First-principles data

compound	space group	lab value	theory	volume [Å³ per atom]
Ga4PAs2Sb	Pm	-	GFN1-xTB (tight binding)	24.8
MoSeS	C2/m	-	PET-OMAD-S+D3(BJ) (machine-learned potential)	17.6
SbSI	Pnma	volume 29.73 Å³/atom (diffraction)	PBE+D3(BJ)	28.8
MgZnTe2	R3m	-	SevenNet-0 (machine-learned potential)	31.9